[hybrid DFT (HSE06)] Ti3Si2O (space group C2/m): mean atomic volume = 13.7 Å³/atom
[rMS-RPBEl] In5RuSc (space group P4/mmm): mean atomic volume = 22.1 Å³/atom
[AM05+U] CdPb4S2Se3 (space group R-3m): mean atomic volume = 26.2 Å³/atom
[DFT (r2SCAN)] CoNiZrHf (space group F-43m) (remark: doubtful: a missing or small moment may come from starting with too little spin, or none): mean atomic volume = 15.8 Å³/atom
[DFT (r2SCAN)] ordered Ta0.75Nb0.25Al3 (space group Im-3m): mean atomic volume = 15.6 Å³/atom
[DFT (r2SCAN)] Co5Cu2 (space group Immm): mean atomic volume = 11.0 Å³/atom
[DFT (r2SCAN)] ZnCd5S4Te2 (space group P3m1): mean atomic volume = 27.3 Å³/atom
[hybrid DFT (HSE06)] AuRbCs4O2S (space group P4/mmm): mean atomic volume = 36.1 Å³/atom
[DFT (LDA)] Sr (space group Im-3m): mean atomic volume = 47.6 Å³/atom; vs experiment: Sr (Fm-3m): volume = 56.32 Å³/atom (diffraction)
[SevenNet-0 (machine-learned potential)] Ba3NdZn4 (space group P4/mmm): mean atomic volume = 31.9 Å³/atom
[DFT-PBEsol] Zn2Gd (space group Fd-3m): mean atomic volume = 18.5 Å³/atom
[r2SCAN+D3(BJ)] C8H12O4 (space group P-1), pressurized to 4 GPa: mean atomic volume = 6.9 Å³/atom; vs experiment: C8H12O4 (P-1) at ambient pressure: volume = 8.83 Å³/atom (296 K, diffraction)
[rMS-RPBEl] NiPdSi (space group P4/nmm): mean atomic volume = 12.5 Å³/atom
[PET-MAD-S 1.6 (machine-learned potential)] VTa3C2P2 (space group P-3m1): mean atomic volume = 12.9 Å³/atom
[optB88-vdW] Sc2PBi (space group P63/mmc): mean atomic volume = 22.5 Å³/atom
[DFT (r2SCAN)] Cu3Pt4 (space group R3), under uniaxial strain of -1% in the [1-100] direction: mean atomic volume = 13.8 Å³/atom